MACE-MPA-0 (machine-learned potential) run on CoPd2Pt [No. 8] finished: lowest optical phonon frequency at Γ (imaginary shown as negative) = 91.67 cm⁻¹
LDA run on manganese(II) telluride (MnTe) [No. 119] finished: bulk elastic modulus = 48 GPa [measured: MnTe (P63/mmc): bulk modulus 54 GPa]
PET-OMat-S (machine-learned potential) run on Au9In2Sn [No. 164] finished: volume = 19.2 Å3/atom
LDA run on NiAs-type chromium monoantimonide, at a pressure of 15 GPa finished: magnetization M = 1.00 Bohr magnetons per atom
PBE run on LiTaN2 [R-3m] finished: volume = 12.6 Å3/atom
PBEsol run on tetragonal thallium(I) pertechnetate finished: me* = 1.15 m0
HSE06@PBE run on Na3Li3CdBr8 [C2/m], +1.5% biaxial strain in the (100) plane finished: calculated band gap Eg = 4.48 eV
PET-OMat-S (machine-learned potential) run on CoCu [No. 25], (001) plane strained biaxially by +0.75% finished: total energy per atom referenced to zero strain = 1.215 meV per atom, mean in-plane stress σ∥ (positive = tensile) = 2.271 GPa
HSE03 run on HfPtSe4, 2D form finished: calculated minimum direct energy gap = 1.354 eV
PBE run on Fe3PtS2Si [No. 166] finished: magnetization M = 0.82 Bohr magnetons per atom
HSE06 run on KLaO6Ti2 [No. 121], (001) plane strained biaxially by +1.5% finished: calculated band gap Eg = 3.36 eV
PBE run on cubic perovskite caesium calcium chloride [No. 221], (110) plane strained biaxially by -1.5% finished: mass per unit volume = 2.896 g/cc, average nearest-neighbor distance ⟨dNN⟩ = 2.929 angstrom, shortest bond length from Ca to its first coordination sphere = 2.691 angstrom, distance from Ca to its farthest first-shell neighbor = 2.728 angstrom, out-of-plane strain normal to (110) = 1.163 % [measured: unstrained CsCaCl3 (Pm-3m): density 2.9 g/cm³]
EAM (force field) run on Cu2Al3 [P-3m1], -0.8% biaxial strain in the (0001) plane (remark: without LO-TO splitting) finished: highest Γ-point phonon frequency = 307 cm⁻¹
MACE-MPA-0 (machine-learned potential) run on Cd4SSe5Zn2 [No. 156] finished: volume = 27.3 Å3/atom
r2SCAN run on NbWC [P4/nmm] finished: mass per unit volume = 12.18 g/cc, average nearest-neighbor distance ⟨dNN⟩ = 2.099 angstrom, length of lattice vector a = 3.214 angstrom, lattice parameter c = 7.623 angstrom, mean first-shell distance at the W site = 2.076 angstrom
PET-MAD-S 1.6 (machine-learned potential) run on hafnium orthosilicate (HfSiO4) [No. 5], at a pressure of 4 GPa finished: volume = 13.9 Å3/atom [measured: HfSiO4 (I41/amd) at ambient pressure: volume 10.73 Å³/atom (diffraction)]
HSE06@PBE run on Li2NbO6Sb [No. 148], uniaxial ε_[11-20] = +2%, ε⊥ = 0 finished: calculated band gap Eg = 4.63 eV
PBEsol run on B8CoMn [No. 10], (001) plane strained biaxially by +3% finished: magnetization M = 0.07 Bohr magnetons per atom
PBE+D3 run on In4Ga3P7 [R3m] finished: calculated minimum direct energy gap = 0.615 eV
r2SCAN run on KLiNb2O6 [No. 160], (0001) plane strained biaxially by -0.8% finished: total energy per atom referenced to zero strain = 0.935 meV per atom, mean in-plane stress σ∥ (positive = tensile) = -1.190 GPa
SevenNet-0 (machine-learned potential) run on brookite titania, (100) plane strained biaxially by -1.5% (remark: without LO-TO splitting) finished: highest Γ-point phonon frequency = 810 cm⁻¹ [measured: unstrained TiO2 (rutile, P42/mnm): highest zone-centre phonon 24.78 THz, or 826.6 cm⁻¹ (B2g mode, Raman scattering)]
PBEsol+D3(BJ) run on ClCsI2Sn [No. 123], at a pressure of 4 GPa finished: volume = 34.9 Å3/atom
PET-OMAD-S (machine-learned potential) run on Ge6SiSn5 [No. 157], shear strain of +1.5% between the [1-100] and [11-20] directions finished: total energy per atom referenced to zero strain = 0.484 meV per atom, τ_shear = 0.383 GPa
MACE-MPA-0 (machine-learned potential) run on BaNb2O6Sn [No. 123] finished: C44 = 28.44 GPa, Poisson's ratio (Hill) = 0.371, polycrystalline longitudinal sound velocity = 6.169 km/s, speed of sound (shear waves, polycrystal) = 2.790 km/s, Debye temperature from elastic constants = 387.5 K